How well do first-principles methods describe Cs8Ta6O19 (I4/m)?

Volume. Calculations give 21.04 Å³/atom with r2SCAN. In the lab it is 20.67 Å³/atom (diffraction).